Calculated properties

monoclinic AlB2GaN4 [Cm] by GGA-PBEsol -> static dielectric constant 10.5
CuZnSn2O6 [R3] by rVV10 -> magnetic moment 0.10 μB per atom
orthorhombic AlHfN4Zr2 [Pmm2] by SevenNet-l3i5 (machine-learned potential) (remark: without LO-TO splitting) -> highest zone-center phonon 621 cm⁻¹
rhombohedral AgAl2Cu [R3m] by GGA-PBE -> volume 15.6 Å³ per atom
ZrSnSe3Te, sheet, +3% biaxial strain in its plane by GGA-PBEsol (remark: without LO-TO splitting) -> highest zone-center phonon 238 cm⁻¹
cubic NiSi2 [Fm-3m], [001] axis strained uniaxially by -1.6% by DFT-LDA -> density 4.963 g/cm³, mean distance to the nearest neighbour 2.320 Å, shortest distance from Ni to its first shell of neighbours 2.320 Å, longest distance from Ni to its first shell of neighbours 2.320 Å, mean transverse strain 0.660 %; vs experiment: unstrained NiSi2 (Fm-3m): density = 4.83 g/cm³
orthorhombic C2Si3 [Imm2] by GFN1-xTB (tight binding) -> volume 13.5 Å³ per atom
tetragonal CrMoO6 [P4mm] by PW91 (remark: doubtful: it relaxed to a cell whose proportions differ from the given one's by over 8%) -> lowest optical phonon at the zone centre (negative if imaginary) -1160 cm⁻¹
monoclinic AgF5Li4 [C2/m], biaxial ε_∥ = +1.5%, (001) plane by GGA-PBEsol -> energy relative to the unstrained cell 0.987 meV/atom, mean in-plane stress, positive in tension 1.479 GPa
C, sheet, in-plane strain: +1%, biaxial by r²SCAN -> mean distance to the nearest neighbour 1.433 Å, height between the outermost atoms 0.000 Å, shortest distance from C to its first shell of neighbours 1.433 Å, longest distance from C to its first shell of neighbours 1.433 Å
tetragonal HfS4Sn [P-4m2] by MACE-MPA-0 (machine-learned potential) (remark: without LO-TO splitting) -> highest zone-center phonon 302 cm⁻¹
In3Se2S [Cm], +2% biaxial strain in the (100) plane by PBE0@PBE -> calculated band gap 1.51 eV
orthorhombic NbO4Ti [Cmmm], P = 4 GPa by CHGNet 0.3.0 (machine-learned potential) -> volume 11.3 Å³ per atom
IrPt2TiSi4 [Pm] by GGA-PBE -> formation energy -0.63 eV per atom
orthorhombic O2Si [Pccn] by r²SCAN -> volume 13.6 Å³ per atom; vs experiment: O2Si (P3221): volume = 12.57 Å³/atom (diffraction)
Ag2MnSnS4 [I-42m] by MACE-MPA-0 (machine-learned potential) -> lowest optical phonon at the zone centre (negative if imaginary) 49.59 cm⁻¹
anatase-type O2Sn [I41/amd] by PBEsol0 -> calculated band gap 3.65 eV; vs experiment: O2Sn (tetragonal): band gap = 3.6 eV (bulk value)
trigonal AlGaInP3 [P3m1], biaxial ε_∥ = +1%, (0001) plane by GGA-PBE -> calculated band gap 1.11 eV
cubic AgTe3 [Im-3m], [111] axis strained uniaxially by -1.5% by GGA-PBE (remark: doubtful) -> density of states within about 0.2 eV of the Fermi level 0.415 states/eV per atom, mean Fermi velocity 8.100 10⁵ m/s
Cs2SiF6 [Fm-3m] by PBE0@PBE -> calculated smallest direct gap 10.23 eV
hexagonal KLiTe2 [P63/mmc], P = 1.5 GPa by PW91 -> volume 33.3 Å³ per atom
Ge9Sn2Si [Cm] by DFT-LDA -> volume 23.7 Å³ per atom
calcite-type CO3Sr, [1-100] axis strained uniaxially by -1.5% by r²SCAN -> lattice constant a 5.170 Å, lattice constant c 18.51 Å, density 3.397 g/cm³, mean distance to the nearest neighbour 1.536 Å, shortest distance from C to its first shell of neighbours 1.292 Å, longest distance from C to its first shell of neighbours 1.292 Å; vs experiment: unstrained CO3Sr (strontianite, Pnma): density = 3.76 g/cm³ (specific gravity, pure)
MoTe4W, sheet, in-plane strain: +1%, biaxial by GGA-PBEsol -> mean distance to the nearest neighbour 2.730 Å, height between the outermost atoms 4.119 Å, shortest distance from Te to its first shell of neighbours 2.689 Å, longest distance from Te to its first shell of neighbours 2.823 Å